DFT results

- HgMg2SeTe3Zn in P1: MN12-SX calculated band gap E_g 1.69 eV
- CrSn2 in P6222: PBEsol average DOS within approximately ±0.2 eV of the Fermi level 0.745 states/eV per atom, spin polarization near E_F 13.49 %, largest local magnetic moment (spin contribution) 2.494 μ_B
- α-OPb in P4/nmm, +6.75% shear deformation between [100] and [001]: HISS calculated minimum direct band gap 3.700 eV; vs experiment: unstrained OPb (P4/nmm): smallest direct gap 2.84 eV (300 K, optical absorption)
- Cr2NiO6Sn in R3, -1.5% biaxial strain parallel to (11-20): r2SCAN total magnetic moment per atom 0.40 μ_B/atom